PBEsol predicts that Sc2InSe4Cl (C2/m) (remark: doubtful: the gap is so narrow that the bands may be inverted) has a mean electron effective mass of 0.34 electron masses. r2SCAN gives Ba2NbMoO6 (Fm-3m) (at 5 GPa) (remark: not the ground state) a density of states within about 0.2 eV of the Fermi level of 0.196 states/eV per atom, a spin polarisation near the Fermi level of 36.19 % and a largest spin moment on one atom of 2.123 μB. MACE-MPA-0 (machine-learned potential) gives chromium monosilicide (P2_1/c) (uniaxial strain ∥ [100]: -1%) an energy relative to the unstrained cell of 0.806 meV/atom and a uniaxial stress, positive in tension of -2.056 GPa. LDA gives SnGe4Se5 (C2/m) (+0.5% uniaxial strain along [100]) a calculated band gap of 0.00 eV. r2SCAN+rVV10 gives V2MoS6 (P-1) a density of 3.949 g/cm³, a mean distance to the nearest neighbour of 2.304 Å, a lattice constant a of 6.479 Å, a lattice constant b of 6.998 Å, a lattice constant c of 7.843 Å and a mean distance from the S site to its 3 nearest neighbours of 2.384 Å. PBEsol gives MnCr2SiSe6 (R3) a density of states within about 0.2 eV of the Fermi level of 0.408 states/eV per atom, a spin polarisation near the Fermi level of 49.67 % and a largest spin moment on one atom of 3.489 μB. In the lab, unstrained C34H16 (P21/c) shows a volume of 9.23 Å³/atom (100 K, diffraction). r2SCAN+rVV10 predicts that C34H16 (P2_1/c) (biaxially strained by -1.5% in the (001) plane) has a volume of 8.9 Å³ per atom. r2SCAN gives TiWAlC (P-6m2) (+1% uniaxial strain along [1-100], other dimensions held) a density of states within about 0.2 eV of the Fermi level of 0.546 states/eV per atom, an energy relative to the unstrained cell of 1.338 meV/atom and a uniaxial stress, positive in tension of 3.342 GPa. r2SCAN predicts that Al6GaP4As3 (R3m) (biaxially strained by +1.6% in the (0001) plane) has a calculated band gap of 1.52 eV. PET-OMat-S (machine-learned potential) predicts that ZrPtNi3Pd (Cc) has a volume of 13.9 Å³ per atom. PBEsol gives Co2IrNi3Ga2 (P-4m2) (+1.5% equibiaxial strain in (001), other strain components zero) a net magnetic moment of 0.54 μB per atom. rVV10 gives MnSnSe4 (P2/m) (up-up-down-down antiferromagnetic order) a density of states within about 0.4 eV of the Fermi level of 0.386 states/eV per atom and a largest spin moment on one atom of 2.836 μB. PBEsol predicts that Lu2SnO (P4/nmm) has a density of 10.02 g/cm³, a mean distance to the nearest neighbour of 2.448 Å, a lattice constant a of 4.358 Å, a lattice constant c of 8.454 Å and a mean distance from the Lu site to its first shell of neighbours of 2.253 Å. PBEsol predicts that Ti3VO8 (Immm) (biaxially strained by -1.5% in the (100) plane) has a density of states within about 0.4 eV of the Fermi level of 0.299 states/eV per atom, a spin polarisation near the Fermi level of 81.40 %, a largest spin moment on one atom of 0.844 μB, an energy relative to the unstrained cell of 5.874 meV/atom and a mean in-plane stress, positive in tension of -5.871 GPa. r2SCAN predicts that K7Ag5Sb4O16 (P2) has a volume of 15.4 Å³ per atom. PET-OMAD-S (machine-learned potential) gives Ir2CuAl4 (R-3m) (biaxially strained by +0.5% in the (0001) plane) a volume of 14.6 Å³ per atom. LDA predicts that VFeRhPt (Pmmm) (remark: doubtful) has a net magnetic moment of 0.36 μB per atom. MS2 gives Sr2SnH8 (C2/m) (remark: doubtful: it includes the strain energy of another functional's geometry) a formation energy of -0.22 eV per atom. MACE-MPA-0 (machine-learned potential) predicts that Ca2Y3ScO8 (Cm) (remark: without LO-TO splitting) has a highest zone-center phonon frequency of 601 cm⁻¹. r2SCAN+D3(BJ)-ATM gives C16H11ClO (P1) (biaxially strained by +1% in the (001) plane) a hole mass (harmonic mean over directions) of 2.855 m_e. PBEsol predicts that SrPt4Sn (F-43m) (remark: without LO-TO splitting) has a highest zone-center phonon frequency of 219 cm⁻¹. PBEsol gives GaAl7P2As6 (Pm) (-1% biaxial strain in the (100) plane) a volume of 22.0 Å³ per atom. When MnSn2 (I4/mcm) is measured, a = 6.66 Å (tI12). PBEsol predicts that manganese distannide (I4/mcm) has a lattice constant a of 6.505 Å, a lattice constant c of 5.319 Å, a density of 8.627 g/cm³, a mean distance to the nearest neighbour of 2.734 Å, a shortest distance from Sn to its first shell of neighbours of 2.771 Å and a longest distance from Sn to its first shell of neighbours of 3.438 Å. r2SCAN predicts that silver ferrite (P6_3/mmc) (magnetic configuration: parallel) has a largest spin moment on one atom of 3.840 μB. rigid-ion Morse (force field) predicts that SrAl2O4 (Ama2) (remark: without LO-TO splitting) has a highest zone-center phonon frequency of 868 cm⁻¹. r2SCAN predicts that ScZrFeGe2 (C2/m) has a density of states within about 0.2 eV of the Fermi level of 0.648 states/eV per atom, a shear modulus (Hill average) of 81.69 GPa, a Young's modulus (Hill average) of 204.2 GPa, a Poisson's ratio (Hill average) of 0.250, a longitudinal speed of sound in a polycrystal of 6.064 km/s and a transverse speed of sound in a polycrystal of 3.502 km/s. PBEsol gives Ca2LaPt2PdGe3 (Amm2) (remark: doubtful: the result may have an error that comes from the set-up or the analysis) a mean distance from the Ge site to its first shell of neighbours of 2.887 Å. Experiment gives FeGe2 (I4/mcm) an ordered moment of 1 μB (for Fe, 4.2 K, approximate). HSE06 gives CuAl2-type iron digermanide a density of states within about 0.2 eV of the Fermi level of 0.221 states/eV per atom, a spin polarisation near the Fermi level of 32.08 % and a largest spin moment on one atom of 2.426 μB. PET-OMat-S (machine-learned potential) gives TaBi2PO10 (Fmmm) (under 8 GPa) a volume of 12.2 Å³ per atom. r2SCAN predicts that PtCuAl6 (P4/mmm) (under 6 GPa) has a lattice constant a of 3.892 Å, a lattice constant c of 7.523 Å, a density of 6.127 g/cm³, a mean distance to the nearest neighbour of 2.642 Å, a shortest distance from Al to its first shell of neighbours of 2.605 Å and a longest distance from Al to its first shell of neighbours of 2.812 Å. GLLB-SC gives CaSn2Te3 (P-3m1) (biaxially strained by +2% in the (0001) plane) a mean electron effective mass of 0.20 electron masses. PBEsol predicts that Co4Fe3Ni (P-4m2) (remark: doubtful) has a density of states within about 0.2 eV of the Fermi level of 1.041 states/eV per atom, a spin polarisation near the Fermi level of -54.72 % and a largest spin moment on one atom of 2.558 μB.